Calculated properties

Q: What does WC give for WC-type molybdenum phosphide (shear strain of +2.25% between the [11-20] and [1-100] directions)?
A: The theoretical band gap is 0.00 eV.
As measured, unstrained MoP (P-6m2) has a band gap of 0 eV (a metal, no gap).

Task: estimate the HSE06 hybrid DFT result for ordered NbAs0.25P0.75 in #5 ((001)-plane biaxial strain: +1.5%).
Answer: theoretical band gap 0.00 eV

Task: estimate the HSE06 hybrid DFT result for SrMg2As2 in C2/m.
Answer: theoretical band gap 1.95 eV

Q: What does vdW-DF2 give for rock-salt cesium fluoride ((001)-plane biaxial strain: +0.75%)?
A: The theoretical band gap is 5.05 eV.
In experiments on unstrained CsF (Fm-3m), the band gap is 9.8 eV (single crystal, direct).

Q: What does HISS give for Cs2P2SO5 in #44 ((001)-plane biaxial strain: -1%)?
A: The theoretical band gap is 6.28 eV.

Task: estimate the HSE06 hybrid DFT result for ZrPd2Zn in #194.
Answer: theoretical band gap 0.00 eV

Q: What does r2SCAN meta-GGA give for HfNbCu2Si4 in #99 (lattice fixed to that of TiNbCu2Si4)?
A: The theoretical band gap is 0.00 eV.

Q: What does r2SCAN meta-GGA give for dipotassium disulfide in #194?
A: The theoretical band gap is 1.92 eV.

Task: estimate the WC result for K4CdAs2 in #166.
Answer: theoretical band gap 0.70 eV

Task: estimate the HSE06 hybrid DFT result for ordered Cd0.2Hg0.6Zn0.2S in #160 (pressurized to 1 GPa).
Answer: theoretical band gap 0.95 eV

Task: estimate the HSE06 hybrid DFT result for ordered Mg0.5Hg0.5SnAs1.5P0.5 in #1 ((001)-plane biaxial strain: +1.5%).
Answer: theoretical band gap 0.55 eV

Q: What does HSE06 hybrid DFT give for molybdenum dinitride in #194?
A: The theoretical band gap is 1.55 eV.